First-principles data

- Fe2Ru3Ni3 in Pmmm, -2.4% [010] uniaxial strain: PET-OMat-S (machine-learned potential) energy relative to the unstrained cell 3.502 meV/atom, uniaxial stress, positive in tension -3.758 GPa
- Sn2Te2SeS in Pm: PBE formation energy -0.17 eV per atom
- ZrOS in P3m1: HSE06@PBE computed smallest direct gap 3.462 eV
- AlGaSb2 in P-4m2: PBE density 4.684 g/cm³, mean distance to the nearest neighbour 2.695 Å, lattice constant a 4.404 Å, lattice constant c 6.219 Å, mean distance from the Sb site to its 4 nearest neighbours 2.696 Å
- 2H-WTe2 in P63/mmc: GW (G₀W₀@PBE) computed band gap 1.10 eV [lab value: WTe2 (1T' monolayer, Pmn21): band gap 0.06 eV (monolayer, film, ARPES)]
- ZrSn3S8, sheet, uniaxial ΔL/L_0 = +0.75% along the in-plane direction orthogonal to a shortest lattice vector: LDA electron affinity 6.22 eV
- Al4AsPO3 in P-6m2: MACE-MPA-0 (machine-learned potential) volume 14.5 Å³ per atom
- SnSi2O6 in C2, at 16 GPa: GLLB-SC computed smallest direct gap 6.039 eV